DFT results

When C2H4O2SSe (Pc) (at 3 GPa) is calculated with PET-OMat-S+D3(BJ) (machine-learned potential), the cell volume per atom is 10.1 Å3/atom. In the lab, C2H4O2SSe (Pc) at ambient pressure shows a volume of 11.87 Å³/atom (173 K, diffraction).

When LaFeSi3 (lanthanum iron silicide) (I4mm, tetragonal) (uniaxially strained by -3% along [110]) is calculated with MS-PBEl, the cell volume per atom is 16.5 Å3/atom.

When Cs2AgCuBr6 (cesium silver copper bromide) (I4/mmm, tetragonal) is calculated with r²SCAN, the cell volume per atom is 32.0 Å3/atom.

We ran HSE06 on SnCs2BrCl3I2 (Aem2, orthorhombic) and found that its cell volume per atom is 39.9 Å3/atom.

We ran SOGGA on RuB (P-6m2) (at 6 GPa) and found that its cell volume per atom is 9.7 Å3/atom.

When Ge4SnSTe4 (R-3m, rhombohedral) (under an applied pressure of 2 GPa) is calculated with PBEsol, the cell volume per atom is 24.4 Å3/atom.

We ran MACE-MPA-0 (machine-learned potential) on the Nb-Mo compound NbMo (Cmmm, orthorhombic) and found that its cell volume per atom is 16.8 Å3/atom.

We ran PET-OMAD-S (machine-learned potential) on WSe3 (P4/mbm) and found that its cell volume per atom is 35.0 Å3/atom.